Calculated properties

We ran LDA (VWN) on trigonal YKSe2 (space group P-3m1) (with the lattice vectors of YAgSe2) and found that its computed electronic band gap is 1.51 eV.
We ran MS2 on tetragonal WRu2Ir (space group P4/mmm) and found that its computed electronic band gap is 0.00 eV.
We ran GGA-PBEsol on trigonal NaLiZnSe2 (space group P3m1) and found that its computed electronic band gap is 1.09 eV.
When W2MoGeC4 (space group P3m1) (+1% biaxial strain in the (11-20) plane, other dimensions held) is calculated with HSE, the computed electronic band gap is 0.00 eV.
We ran HSE03 on cubic ZnSn (space group Pm-3m) and found that its computed electronic band gap is 0.00 eV.
In the lab, unstrained Al4C3 (R-3m) shows a band gap of 2.3 eV (single crystal, optical absorption). When rhombohedral aluminum carbide (under uniaxial strain of -3% in the [1-100] direction) is calculated with optB88-vdW, the computed electronic band gap is 1.08 eV.
We ran HSE on monoclinic CsAgLi2Sn2S4 (space group Cm) (with the lattice vectors of CsKLi2Sn2S4) and found that its computed electronic band gap is 2.02 eV.
When monoclinic Mg2SbAs3 (space group C2) is calculated with HSE, the computed electronic band gap is 1.48 eV.
When BaSe (Fm-3m) is measured, the band gap is 3.42 eV (NaCl type, single crystal, 2 K, indirect, X conduction band to Γ valence band). When rock salt barium selenide is calculated with r²SCAN, the computed electronic band gap is 2.39 eV.
We ran GGA-PBEsol on orthorhombic FeSeS (space group Pmn21) and found that its computed electronic band gap is 0.57 eV.
As measured, WO3 (monoclinic, P21/c) at ambient pressure has a band gap of 2.8 eV. When WO3 (space group Pbcn) (at 6 GPa) is calculated with HSE (remark: doubtful: two programs disagree under PBEsol), the computed electronic band gap is 2.92 eV.
We ran HSE on tetragonal IrRh (space group I41/amd) and found that its computed electronic band gap is 0.00 eV.
When tetragonal Pt3Cd (space group P4/mmm) is calculated with r²SCAN+rVV10, the computed electronic band gap is 0.00 eV.
As measured, MgTiO3 (R-3) has a band gap of 3.7 eV (298 K). When orthorhombic MgTiO3 (magnesium titanate) (space group Cmc21) is calculated with HSE, the computed electronic band gap is 4.11 eV.
When BeZn4Se3Te2 (space group Imm2) (-0.5% uniaxial strain along [010]) is calculated with HSE, the computed electronic band gap is 2.26 eV.
Measurements on unstrained Al2SiO5 (Pnma) find a band gap of 9.1 eV (single crystal, XPS valence edge plus core-level electron energy loss onset). We ran DSH on Al2SiO5 (space group Cmcm) (on the lattice of Al2TiO5) and found that its computed electronic band gap is 8.29 eV.